Calculations on tetragonal Hf4Ru3Zn (space group P4/mmm) (at 6 GPa) with r2SCAN+SOC yield a density of states within about 0.2 eV of the Fermi energy of 0.202 states/eV per atom. Calculations on tetragonal PbHgSe2 (space group P4/mmm) with LDA yield a density of states within about 0.2 eV of the Fermi energy of 0.418 states/eV per atom. Calculations on orthorhombic Ni4In (space group Imma) with PBEsol yield a density of states within about 0.2 eV of the Fermi energy of 1.097 states/eV per atom, a spin polarisation near the Fermi level of -33.10 %, a modulus of rigidity (Hill average) of 59.67 GPa, a polycrystalline Young's modulus (Hill) of 161.3 GPa, a maximum site-projected spin moment of 0.293 Bohr magnetons and an isotropic Poisson ratio (VRH) of 0.352. With PBEsol, we obtain for hexagonal Fe6GaGe (space group P-6m2) (-3% biaxial strain in the (0001) plane) a density of states within about 0.2 eV of the Fermi energy of 0.842 states/eV per atom, a spin polarisation near the Fermi level of 4.07 %, a maximum site-projected spin moment of 1.990 Bohr magnetons, a strain-induced change in total energy of 27.46 meV per atom and an avg. in-plane stress (+ = tension) of -12.89 GPa. With WC, we obtain for Sr2NiCuP2 (space group P-6m2) a density of states within about 0.2 eV of the Fermi energy of 0.400 states/eV per atom. Calculations on GaAs (space group P2/m) with PBEsol yield a density of states within about 0.2 eV of the Fermi energy of 0.454 states/eV per atom and a Fermi velocity averaged over the Fermi surface of 12.09 10⁵ m/s. Calculations on TaMo3Ni2Co2 (space group Fmm2) (on the lattice of TaMo3Rh2Co2) with r²SCAN yield a density of states within about 0.2 eV of the Fermi energy of 0.809 states/eV per atom. With LDA, we obtain for hexagonal MoVS2Se2 (space group P-6m2) a density of states within about 0.2 eV of the Fermi energy of 0.599 states/eV per atom, a spin polarisation near the Fermi level of -16.82 % and a maximum site-projected spin moment of 0.307 Bohr magnetons. Calculations on orthorhombic Pd4NiCoSn2 (space group Pmmm) with r²SCAN yield a density of states within about 0.2 eV of the Fermi energy of 0.317 states/eV per atom, a spin polarisation near the Fermi level of -21.71 % and a maximum site-projected spin moment of 1.727 Bohr magnetons. With r²SCAN, we obtain for monoclinic Rh6NiCu (space group C2/m) a density of states within about 0.2 eV of the Fermi energy of 1.042 states/eV per atom, a spin polarisation near the Fermi level of -18.78 % and a maximum site-projected spin moment of 0.928 Bohr magnetons. Calculations on monoclinic RhCuAl4 (space group C2/m) with HSE12s yield a density of states within about 0.2 eV of the Fermi energy of 0.231 states/eV per atom. With LDA, we obtain for LiIr2CuO6 (space group R3) (on the lattice of LiIr2AgO6) a density of states within about 0.2 eV of the Fermi energy of 0.675 states/eV per atom. Calculations on cubic Co2Si (space group Fm-3m) with HSE06 yield a density of states within about 0.2 eV of the Fermi energy of 0.627 states/eV per atom, a spin polarisation near the Fermi level of -31.38 % and a maximum site-projected spin moment of 0.324 Bohr magnetons. With r²SCAN, we obtain for cubic TiCoFe4 (space group F-43m) (remark: doubtful) a density of states within about 0.2 eV of the Fermi energy of 0.906 states/eV per atom, a spin polarisation near the Fermi level of -72.86 % and a maximum site-projected spin moment of 2.534 Bohr magnetons. With rev-vdW-DF2, we obtain for tetragonal CeLaCd3Pb3 (space group P-4m2) (-1.2% biaxial strain in the (100) plane) a density of states within about 0.2 eV of the Fermi energy of 1.270 states/eV per atom. Calculations on cubic TiV4W (space group F-43m) with r²SCAN yield a density of states within about 0.2 eV of the Fermi energy of 1.612 states/eV per atom. Calculations on tetragonal LaTi2B2 (space group I4/mmm) with SCAN yield a density of states within about 0.2 eV of the Fermi energy of 0.618 states/eV per atom. Calculations on rhombohedral Co (space group R-3m) with PBEsol yield a density of states within about 0.2 eV of the Fermi energy of 0.943 states/eV per atom, a Fermi velocity averaged over the Fermi surface of 3.298 10⁵ m/s, a spin polarisation near the Fermi level of -67.10 % and a maximum site-projected spin moment of 1.594 Bohr magnetons. When Co (P63/mmc) is measured, the ordered moment is 1.71 μB (powder, for Co). With vdW-DF3-opt2, we obtain for VWTi2C4 (space group R-3m) a density of states within about 0.2 eV of the Fermi energy of 0.392 states/eV per atom. With WC, we obtain for Cd4Sb2Se (space group I4/mmm) a density of states within about 0.2 eV of the Fermi energy of 0.480 states/eV per atom. Calculations on monoclinic HfTa4C3N (space group Cm) with PBEsol yield a density of states within about 0.2 eV of the Fermi energy of 0.426 states/eV per atom. Calculations on cubic SrMoS3 (space group Pm-3m) with BEEF-vdW yield a density of states within about 0.2 eV of the Fermi energy of 0.569 states/eV per atom. With TASK, we obtain for D022 Pd3In (+1.5% uniaxial strain along [100]) a density of states within about 0.2 eV of the Fermi energy of 0.332 states/eV per atom and a Fermi velocity averaged over the Fermi surface of 7.797 10⁵ m/s. With r²SCAN, we obtain for cubic Mg2Sc6O (space group Fm-3m) (-1.2% biaxial strain in the (001) plane) a density of states within about 0.2 eV of the Fermi energy of 0.943 states/eV per atom, a strain-induced change in total energy of 1.995 meV per atom and an avg. in-plane stress (+ = tension) of -1.328 GPa. Calculations on Ni2PdSn2 (space group P3m1) (+1.5% biaxial strain in the (0001) plane) with HSE06 yield a density of states within about 0.2 eV of the Fermi energy of 0.326 states/eV per atom. Calculations on orthorhombic MnNi2Al (space group Cmmm) (on the lattice of MnPt2Al) with r²SCAN yield a density of states within about 0.2 eV of the Fermi energy of 0.417 states/eV per atom, a Fermi velocity averaged over the Fermi surface of 5.725 10⁵ m/s, a spin polarisation near the Fermi level of -5.41 % and a maximum site-projected spin moment of 4.061 Bohr magnetons. With PBEsol, we obtain for monoclinic Na6ZnSn2 (space group C2/m) a density of states within about 0.2 eV of the Fermi energy of 0.107 states/eV per atom. With HSE06+D3(BJ), we obtain for CdI2-type HfTe2 (-1.6% uniaxial strain along [11-20]) a density of states within about 0.2 eV of the Fermi energy of 0.117 states/eV per atom. With LDA, we obtain for monoclinic MnFe3CoNi (space group Pm) (on the lattice of MnFe3PdNi) a density of states within about 0.2 eV of the Fermi energy of 1.532 states/eV per atom, a spin polarisation near the Fermi level of -3.12 % and a maximum site-projected spin moment of 2.480 Bohr magnetons. Calculations on MnCu3Zn4 (space group P4/mmm) (+1.5% biaxial strain in the (100) plane, other dimensions held) with PBEsol yield a density of states within about 0.2 eV of the Fermi energy of 0.357 states/eV per atom, a spin polarisation near the Fermi level of -20.11 %, a maximum site-projected spin moment of 2.735 Bohr magnetons, a strain-induced change in total energy of 4.711 meV per atom and an avg. in-plane stress (+ = tension) of 4.151 GPa. With HISS+SOC, we obtain for In2AsSb2P5 (space group I-4m2) (on the lattice of In2AsAl2P5) a density of states within about 0.2 eV of the Fermi energy of 0.397 states/eV per atom. Calculations on Zr3S2Te4 (space group P3m1) with vdW-DF-C09 yield a density of states within about 0.2 eV of the Fermi energy of 0.211 states/eV per atom.